First-principles data

We ran LAK on LaPd2Ge2 (I4/mmm) (on the lattice of LaNi2Ge2) and found that its calculated E_gap is 0.0 eV. In experiments on unstrained LaPd2Ge2 (I4/mmm), the band gap is 0 eV (a metal, no gap).
When AuNi3 (R-3m) (with the lattice vectors of AuCu3) is calculated with DFT-PBEsol, the density of states within about 0.2 eV of the Fermi energy is 1.568 states/eV per atom, the mean Fermi velocity ⟨vF⟩ is 2.238 10⁵ m/s, the spin polarisation of the electronic states near the Fermi level is -77.24 % and the maximum local spin moment is 0.746 Bohr magnetons.
When Sr2MnAlF9 (P21) is calculated with DFT (r2SCAN), the total magnetic moment per atom is 0.4 μB/atom.
When CaZn2P2 (P-3m1) (biaxially strained by -1.5% in the (10-10) plane) is calculated with MACE-MPA-0+D3(BJ) (machine-learned potential), the lowest zone-centre optic mode frequency (negative when imaginary) is 100.5 1/cm.
We ran HSEsol on Bi2SbSe3 (P3m1) (with the lattice vectors of Bi2SbTe3) and found that its calculated E_gap is 0.0 eV.
When Cs4Cu3NiF12 (Im-3m) is calculated with PBE+U, the total magnetic moment per atom is 0.1 μB/atom.
We ran DFT-PBE on hcp aluminum (P6_3/mmc) (biaxially strained by -0.5% in the (0001) plane) (remark: without LO-TO splitting) and found that its highest Γ-point phonon frequency is 299 1/cm.
We ran PET-OMAD-S (machine-learned potential) on Au2In (P6_3/mmc) and found that its formation energy is -0.1 eV atom⁻¹.
When HfSnS4 (P-3m1) (pressure: 1 GPa) is calculated with PBE+D3(BJ), the εs is 22.
We ran PBE0 on tetragonal ZrOS (P4/nmm) (-3% uniaxial strain along [110], other dimensions held) and found that its calculated E_gap is 2.1 eV.
We ran WC on HgTe (P3221) (at 0.5 GPa) and found that its calculated smallest direct gap is 0.591 eV. As measured, HgTe (zincblende, F-43m) at ambient pressure has a band gap of 0.0 eV (298 K, zero-gap, direct).
When MoSSe (P-6m2) is calculated with DFT (LDA) (remark: doubtful), the electron effective mass m* is 0.61 m0.
We ran DFT-PBE on Pb3Si5 (Pmm2) (-1% biaxial strain in the (001) plane) and found that its V/N is 27 Å3/atom.
When ordered HgS0.5Se0.5 (P-4m2) (biaxially strained by +0.5% in the (001) plane) is calculated with Stillinger-Weber (force field), the lowest zone-centre optic mode frequency (negative when imaginary) is 69.80 1/cm.
When ordered Ge0.5Si0.5O2 (Imm2) is calculated with PET-OMat-S (machine-learned potential), the V/N is 19 Å3/atom.
We ran DFT (r2SCAN) on ordered Sn0.5Ge0.25Si0.25O2 (Cmm2) (remark: doubtful: it includes the strain energy of another functional's geometry) and found that its formation energy is -2.1 eV atom⁻¹.
When Ti3CN2 (C2/m) is calculated with DFT (r2SCAN), the formation energy is -1.7 eV atom⁻¹.
We ran HSEsol on an ultrathin sheet of Sb2Te2S and found that its calculated smallest direct gap is 1.298 eV.
We ran PET-OMAD-S (machine-learned potential) on AuAg (R-3m) and found that its V/N is 17 Å3/atom.
We ran DFT-PBE on TiSiO4 (Cmmm) and found that its V/N is 9 Å3/atom.
We ran MS2 on CuRhO2 (R-3m) (at 6 GPa) and found that its density of states within about 0.2 eV of the Fermi energy is 0.903 states/eV per atom.
We ran DFT (r2SCAN) on ordered Ba0.5Sr0.5HfO3 (P4/mmm) (shear strain of +3.6% between the [110] and [001] directions) and found that its E(ε) − E(0) is 5.383 meV/atom and its τ is 3.400 GPa.
We ran DFT-PBE on full-Heusler CrRu2Al (Fm-3m) (remark: not the ground state) and found that its density of states within about 0.2 eV of the Fermi energy is 0.813 states/eV per atom, its mean Fermi velocity ⟨vF⟩ is 1.801 10⁵ m/s, its spin polarisation of the electronic states near the Fermi level is 85.95 % and its maximum local spin moment is 1.185 Bohr magnetons.
We ran GW (G0W0@PBE) on sodium chloride (NaCl) and found that its calculated E_gap is 8.1 eV. In the lab, it shows a band gap of 8.5 eV (rock-salt, approximate).
We ran DFT (r2SCAN) on Sr6PbSnO2 (P4/mmm) (+2% axial strain in the [100] direction) and found that its calculated E_gap is 0.0 eV.
We ran DFT-PBEsol on Y2AlP3 (P-6m2) and found that its crystal density is 4.032 g/cc, its average distance from each atom to its closest neighbor is 2.709 Å, its unit-cell edge length a is 3.797 Å, its unit-cell edge length c is 9.821 Å and its mean bond length between the Al site and its 6 nearest neighbours is 2.629 Å.
We ran DFT-PBE on rock salt titanium carbide (Fm-3m) and found that its polycrystalline Poisson's ratio ν (Hill average) is 0.214, its longitudinal wave speed cL in a polycrystal is 10.05 km s⁻¹, its transverse acoustic velocity vT in polycrystalline form is 6.063 km s⁻¹, its Debye characteristic temperature from elastic data is 920.6 K and its mean Fermi velocity ⟨vF⟩ is 5.697 10⁵ m/s. In experiments on it, the Poisson's ratio is 0.182 (rock salt), the longitudinal speed of sound is 10.03 km/s (298 K), the transverse speed of sound is 6.1 km/s (ceramic, 96% dense, pulse-echo ultrasonic) and the Debye temperature is 923 K.
When Au3CuSn4 (P2/m) is calculated with PET-OMat-S (machine-learned potential), the lowest zone-centre optic mode frequency (negative when imaginary) is 32.65 1/cm.
When ordered CdSe0.5Te0.5 (P-4m2) is calculated with DFT-PBE, the calculated smallest direct gap is 0.517 eV.
We ran DFT-PBEsol on an ultrathin sheet of WPI (remark: without LO-TO splitting) and found that its highest Γ-point phonon frequency is 307 1/cm.
When ordered Hg0.5Zn0.5S (P6_3mc) ([11-20] axis strained by +2.4%, remaining dimensions unchanged) is calculated with DFT-PBEsol, the E(ε) − E(0) is 3.547 meV/atom and the uniaxial stress σ (positive in tension) is 2.110 GPa.
We ran CHGNet 0.3.0 (machine-learned potential) on delafossite ScCuO2 (R-3m) (shear strain of +2.25% between the [11-20] and [1-100] directions) and found that its E(ε) − E(0) is 0.852 meV/atom and its τ is 0.948 GPa.